beryllium yttrium niobium silicide Be₂YNbSi₂ in P3̄m1, #164
functional: PET-OMAD-S (machine-learned potential)
volume: 14.6 Å³ per atom

Pb2SeS in P4/nmm, 4 + 4 superlattice
functional: MACE-MPA-0 (machine-learned potential)
volume: 28.8 Å³ per atom

Mg6SSe5 in Cm
functional: DFT-PBE
volume: 26.2 Å³ per atom

Fe2MnCoB4 in Pm, 1 + 1 superlattice
functional: PET-OMat-S (machine-learned potential)
volume: 8.0 Å³ per atom

ordered Ba₀.₅Sr₀.₅Cl₂ in Pmmn, #59, 2/2 superlattice
functional: PET-MAD-S 1.6 (machine-learned potential)
volume: 30.7 Å³ per atom

cubic cesium lead bromide in Pm3̄m, #221
functional: DFT-PBEsol
volume: 40.7 Å³ per atom
measured: volume = 40.45 Å³/atom (diffraction)

Rb2Au6P2IBr in P3m1, 2 + 2 superlattice
functional: AM05
volume: 30.3 Å³ per atom

Au-Cu-Sn compound Au₃CuSn₄ in P2/m, #10
functional: DFT-PBE
volume: 22.7 Å³ per atom